DFT results

Calculations on AlB2-type NbB2 with PBEsol (remark: doubtful) yield an electronic density of states near the Fermi level (within about 0.4 eV) of 0.320 states/eV per atom.
Calculations on tetragonal TiInN2 (P4/mmm) with PBE yield an electronic density of states near the Fermi level (within about 0.4 eV) of 0.431 states/eV per atom.
Calculations on cubic Rh (Fm-3m) with PBEsol yield an electronic density of states near the Fermi level (within about 0.4 eV) of 1.349 states/eV per atom, a Hill shear modulus of 180.1 GPa, an aggregate Young's modulus Y (VRH) of 449.5 GPa, an elastic stiffness constant C11 of 477.8 GPa, an elastic stiffness constant C12 of 206.9 GPa and an elastic stiffness constant C44 of 217.9 GPa. Measurements on it find a shear modulus of 153 GPa, a Young's modulus of 379 GPa (293 K, low reliability), a C11 of 413 GPa (fcc, 300 K), a C12 of 193.5 GPa (single crystal, 300 K) and a C44 of 184.1 GPa (single crystal, 300 K).
With PW91, we obtain for cubic Lu3TiN4 (Pm-3m) (remark: doubtful) an electronic density of states near the Fermi level (within about 0.4 eV) of 0.183 states/eV per atom.
With PBEsol, we obtain for Rb (Im-3m) an electronic density of states near the Fermi level (within about 0.4 eV) of 0.904 states/eV per atom.
With AM05, we obtain for cubic PtBiSe (P213) an electronic density of states near the Fermi level (within about 0.4 eV) of 0.428 states/eV per atom.
Calculations on rhombohedral Ta2AlB6 (R-3m) with revPBE yield an electronic density of states near the Fermi level (within about 0.4 eV) of 0.262 states/eV per atom.
Calculations on D022 TaAl3 (I4/mmm) with vdW-DF-cx yield an electronic density of states near the Fermi level (within about 0.4 eV) of 0.190 states/eV per atom.
Calculations on HfTiC2 (P4/mmm) with PBE yield an electronic density of states near the Fermi level (within about 0.4 eV) of 0.162 states/eV per atom and a mixing energy relative to TiC and HfC in the Fm-3m structure of 68.15 meV/atom.
Calculations on rhombohedral YAg (R-3m) with LDA (VWN) yield an electronic density of states near the Fermi level (within about 0.4 eV) of 0.818 states/eV per atom.
Calculations on tetragonal Rh2AlZn (P4/mmm) with AM05 yield an electronic density of states near the Fermi level (within about 0.4 eV) of 0.324 states/eV per atom and a mixing energy relative to RhZn and RhAl in the Pm-3m structure of -55.71 meV/atom.
With r2SCAN, we obtain for L12 Pd3Pt (Pm-3m) (remark: doubtful: the average over energy may be far from the value at the Fermi level itself, and can even change the other way) an electronic density of states near the Fermi level (within about 0.4 eV) of 1.530 states/eV per atom.
With PBEsol, we obtain for rhombohedral CaCd (R-3m) an electronic density of states near the Fermi level (within about 0.4 eV) of 0.641 states/eV per atom and a largest normal-mode wavenumber at the simulation cell's Brillouin-zone center of 170.1 cm⁻¹.
Calculations on AlB2-type YB2 with r2SCAN yield an electronic density of states near the Fermi level (within about 0.4 eV) of 0.286 states/eV per atom.
With PW91, we obtain for AlB2-type ZrB2 (P6/mmm) an electronic density of states near the Fermi level (within about 0.4 eV) of 0.094 states/eV per atom.
With LDA, we obtain for MgCd3Ag4 (Im-3m) an electronic density of states near the Fermi level (within about 0.4 eV) of 0.251 states/eV per atom.
With LDA, we obtain for cubic Cd3Pb (Pm-3m) (remark: doubtful) an electronic density of states near the Fermi level (within about 0.4 eV) of 0.408 states/eV per atom.
Calculations on hexagonal NaMg5 (P-62m) with PBEsol yield an electronic density of states near the Fermi level (within about 0.4 eV) of 0.418 states/eV per atom and a largest normal-mode wavenumber at the simulation cell's Brillouin-zone center of 239.1 cm⁻¹.
With AM05, we obtain for tetragonal CuRh (P4/mmm) an electronic density of states near the Fermi level (within about 0.4 eV) of 1.428 states/eV per atom and an enthalpy of mixing ΔH_mix with respect to pure Fm-3m rhodium and Fm-3m copper of 194.1 meV/atom.
Calculations on orthorhombic ordered Sr0.5Ca0.5Ga4 (Cmmm) with PBEsol yield an electronic density of states near the Fermi level (within about 0.4 eV) of 0.233 states/eV per atom, a largest normal-mode wavenumber at the simulation cell's Brillouin-zone center of 247.4 cm⁻¹ and a mixing energy relative to SrGa4 and CaGa4 in the I4/mmm structure of 1.749 meV/atom.
With PBEsol, we obtain for cubic CuPd3 (Pm-3m) an electronic density of states near the Fermi level (within about 0.4 eV) of 0.925 states/eV per atom, a Hill shear modulus of 61.27 GPa, an aggregate Young's modulus Y (VRH) of 166.4 GPa, a largest normal-mode wavenumber at the simulation cell's Brillouin-zone center of 237.1 cm⁻¹, an enthalpy of mixing ΔH_mix with respect to pure Fm-3m palladium and Fm-3m copper of -67.81 meV/atom and a ν_VRH of 0.358.
With r2SCAN, we obtain for fcc Pb an electronic density of states near the Fermi level (within about 0.4 eV) of 0.478 states/eV per atom.
Calculations on cubic ordered Sn0.875Ge0.125 (P-43m) with WC yield an electronic density of states near the Fermi level (within about 0.4 eV) of 0.096 states/eV per atom.
Calculations on cubic TaV (Pm-3m) with WC yield an electronic density of states near the Fermi level (within about 0.4 eV) of 1.528 states/eV per atom.
Calculations on cubic Cu (Fm-3m) with LDA yield an electronic density of states near the Fermi level (within about 0.4 eV) of 0.320 states/eV per atom.
With PBE, we obtain for cubic ordered SnSb0.25As0.75 (Pm-3m) (remark: doubtful) an electronic density of states near the Fermi level (within about 0.4 eV) of 0.410 states/eV per atom.
Calculations on face-centered cubic Ba with PBEsol yield an electronic density of states near the Fermi level (within about 0.4 eV) of 1.683 states/eV per atom.
Calculations on Rh3Pt (Pm-3m) with rev-vdW-DF2 yield an electronic density of states near the Fermi level (within about 0.4 eV) of 1.565 states/eV per atom and an enthalpy of mixing ΔH_mix with respect to pure Fm-3m platinum and Fm-3m rhodium of -21.20 meV/atom.
With LDA, we obtain for cubic ordered GaSb0.75As0.25 (P-43m) an electronic density of states near the Fermi level (within about 0.4 eV) of 0.036 states/eV per atom and a mixing energy relative to GaSb and GaAs in the F-43m structure of 21.80 meV/atom.
Calculations on B2 MgAg (Pm-3m) with LDA yield an electronic density of states near the Fermi level (within about 0.4 eV) of 0.274 states/eV per atom, a Hill shear modulus of 33.78 GPa, an aggregate Young's modulus Y (VRH) of 89.14 GPa, an elastic stiffness constant C11 of 100.8 GPa, an elastic stiffness constant C12 of 73.08 GPa and an elastic stiffness constant C44 of 60.46 GPa. When it is measured, the C11 is 87.2 GPa (beta', single crystal, 77 K), the C12 is 56 GPa (B2, single crystal, 298 K) and the C44 is 47.5 GPa (at 300 K, by ultrasonic pulse-echo, on a single crystal).
With PBEsol, we obtain for cubic RuIr3 (Pm-3m) an electronic density of states near the Fermi level (within about 0.4 eV) of 0.924 states/eV per atom, a Hill shear modulus of 252.5 GPa, an aggregate Young's modulus Y (VRH) of 620.6 GPa, a largest normal-mode wavenumber at the simulation cell's Brillouin-zone center of 197.6 cm⁻¹, an enthalpy of mixing ΔH_mix with respect to pure Fm-3m iridium and Fm-3m ruthenium of -57.70 meV/atom and a ν_VRH of 0.229.
With PBEsol, we obtain for perovskite Ti3AlC an electronic density of states near the Fermi level (within about 0.4 eV) of 0.640 states/eV per atom, a Hill shear modulus of 109.0 GPa, an aggregate Young's modulus Y (VRH) of 267.5 GPa, an elastic stiffness constant C11 of 348.3 GPa, an elastic stiffness constant C12 of 71.10 GPa and an elastic stiffness constant C44 of 92.75 GPa. As measured, it has a shear modulus of 83.4 GPa (powder) and a Young's modulus of 208.9 GPa (powder).